Calculated properties

HSE06 hybrid DFT predicts that a Ge atom occupying a Pb lattice site (GePb) (site 4 of 4) in Pb4Sn2SeTe5 in P3m1 (1 in 12) has a calculated largest spacing between adjacent energy levels near the Fermi level of 0.892 eV and a calculated HOMO-LUMO energy gap ΔE_HL of 0.892 eV.

HSE06 hybrid DFT gives a Se atom occupying an As lattice site (SeAs) in In4P3As in Pmm2 (1 in 4) a calculated largest spacing between adjacent energy levels near the Fermi level of 0.967 eV and a calculated HOMO-LUMO energy gap ΔE_HL of 0.000 eV.

ωB97X predicts that Tl3CoCl5 in I4/mcm has a calculated largest spacing between adjacent energy levels near the Fermi level of 8.228 eV, a calculated HOMO-LUMO energy gap ΔE_HL of 8.228 eV and a maximum local spin moment of 2.627 μB.

rev-vdW-DF2 predicts that ZrSn3S5Se3 in P3m1 has a calculated largest spacing between adjacent energy levels near the Fermi level of 0.763 eV and a calculated HOMO-LUMO energy gap ΔE_HL of 0.763 eV.

DSH gives a Li atom occupying a Pb lattice site (LiPb) (site 2 of 3) in Pb3TiO5 in P21 (1 in 12) a calculated largest spacing between adjacent energy levels near the Fermi level of 2.636 eV, a calculated HOMO-LUMO energy gap ΔE_HL of 1.613 eV and a net spin magnetization integrated over the cell of 1 μB.

SCAN+rVV10 gives the neutral Lu vacancy (VLu) in LuBiO4 in C2/c (24-atom cell) (remark: doubtful) a calculated largest spacing between adjacent energy levels near the Fermi level of 0.413 eV.

r2SCAN-L gives a Ba atom occupying a Ca lattice site (BaCa) in monoclinic CaGe2O5 (1 in 4) a calculated largest spacing between adjacent energy levels near the Fermi level of 2.757 eV and a calculated HOMO-LUMO energy gap ΔE_HL of 2.757 eV.

GW (G0W0 from r2SCAN) gives a P atom occupying a N lattice site (PN) (site 1 of 4) in Hf3N2O3 in Cm (1 in 8) a calculated largest spacing between adjacent energy levels near the Fermi level of 3.747 eV and a calculated HOMO-LUMO energy gap ΔE_HL of 3.747 eV.

DSH predicts that a neutral Cd-on-Mg antisite in MgCd2SnO4 in Amm2 (32-atom cell) (remark: doubtful: a label or description may not fit the structure that was computed) has a calculated largest spacing between adjacent energy levels near the Fermi level of 1.542 eV.

HSE06 hybrid DFT predicts that a Be atom occupying a Sn lattice site (BeSn) in alpha-PbO2-type stannic oxide in Pbcn (1 in 8) (remark: doubtful) has a calculated largest spacing between adjacent energy levels near the Fermi level of 2.075 eV. In the lab, SnO2 (Pbcn) shows a band gap of 3.74 eV (film, optical transmission).

HSE06+D3(BJ) predicts that TiPt2S3Se3 in Cm has a calculated largest spacing between adjacent energy levels near the Fermi level of 1.154 eV and a calculated HOMO-LUMO energy gap ΔE_HL of 1.154 eV.

r2SCAN+D3(BJ) gives a Sb atom occupying a vanadium lattice site (Sb_V) in SrVO3 in P21/m (1 in 6) a calculated largest spacing between adjacent energy levels near the Fermi level of 1.330 eV and a calculated HOMO-LUMO energy gap ΔE_HL of 0.341 eV.

DD-RSH-CAM gives WMoS3Te in R3m a calculated largest spacing between adjacent energy levels near the Fermi level of 0.811 eV and a calculated HOMO-LUMO energy gap ΔE_HL of 0.811 eV.

HSE06 hybrid DFT predicts that a P atom occupying an In lattice site (PIn) in hexagonal InGaO3 (1 in 8) (remark: doubtful) has a calculated largest spacing between adjacent energy levels near the Fermi level of 1.640 eV. When undoped InGaO3 (β-Ga2O3 type, C2/m) is measured, the band gap is 3.3 eV (approximate).

DD-r2SCANH gives Ruddlesden–Popper Sr3Ti2O7 a calculated largest spacing between adjacent energy levels near the Fermi level of 4.067 eV and a calculated HOMO-LUMO energy gap ΔE_HL of 4.067 eV. In experiments on it, the band gap is 3.14 eV (powder, UV-visible diffuse reflectance).

HSE06 hybrid DFT gives CuAlS2 in P-4m2 a calculated largest spacing between adjacent energy levels near the Fermi level of 2.754 eV and a calculated HOMO-LUMO energy gap ΔE_HL of 2.754 eV. In experiments on CuAlS2 (chalcopyrite, I-42d), the band gap is 3.5 eV.

mBJ gives GaGeO3 in P-31m a calculated largest spacing between adjacent energy levels near the Fermi level of 4.275 eV and a calculated HOMO-LUMO energy gap ΔE_HL of 4.275 eV.

PBE0 gives Cd6SeTe5 in R3 a calculated largest spacing between adjacent energy levels near the Fermi level of 2.068 eV and a calculated HOMO-LUMO energy gap ΔE_HL of 2.068 eV.

B1WC gives a Sb atom occupying a P lattice site (SbP) (site 3 of 4) in In3P2As in Pm (6.25% Sb) a calculated largest spacing between adjacent energy levels near the Fermi level of 0.948 eV and a calculated HOMO-LUMO energy gap ΔE_HL of 0.948 eV.

r2SCAN-L gives Lu2C3N6 in R32 a calculated largest spacing between adjacent energy levels near the Fermi level of 3.802 eV and a calculated HOMO-LUMO energy gap ΔE_HL of 3.802 eV.

HSE06 hybrid DFT predicts that the neutral P vacancy (VP) (site 4 of 6) in InGaAl4P6 in P3m1 (48-atom cell) has a calculated largest spacing between adjacent energy levels near the Fermi level of 0.432 eV and a calculated HOMO-LUMO energy gap ΔE_HL of 0.000 eV.

HSE06 hybrid DFT gives the neutral Te vacancy (VTe) (site 1 of 2) in Cd4HgS3Te2 in Cm (30-atom cell) a calculated largest spacing between adjacent energy levels near the Fermi level of 0.262 eV and a calculated HOMO-LUMO energy gap ΔE_HL of 0.262 eV.

HSE06 hybrid DFT predicts that a Sn atom occupying an As lattice site (SnAs) (site 2 of 2) in Ga2AsSb in P1 (1 in 8) has a calculated largest spacing between adjacent energy levels near the Fermi level of 0.548 eV and a calculated HOMO-LUMO energy gap ΔE_HL of 0.000 eV. In the lab, undoped GaAs0.5Sb0.5 (alloy, F-43m) shows a band gap of 0.81 eV.

DFT (PBEsol) predicts that a Bi atom occupying a Hg lattice site (BiHg) in BeHg2Te3 in Cm (1 in 12) has a calculated largest spacing between adjacent energy levels near the Fermi level of 0.502 eV and a calculated HOMO-LUMO energy gap ΔE_HL of 0.000 eV.